Simulation summary

According to r²SCAN+rVV10, CsAu (cesium auride) (P63/mmc) has a calculated electronic band gap of 0.00 eV. When CsAu (Pm-3m) is measured, the optical gap is 2.6 eV (optical absorption).

At the r²SCAN+rVV10 level, Ag1 Bi2 K4 Pb1 (Pm) shows a calculated electronic band gap of 0.00 eV.